DFT results

With r2SCAN+rVV10, we obtain for BaSiN$_{2}$ in Cmce, #64 a V/N of 15.1 Å³/atom. In experiments on it, the volume is 15.09 Å³/atom (150 K, diffraction).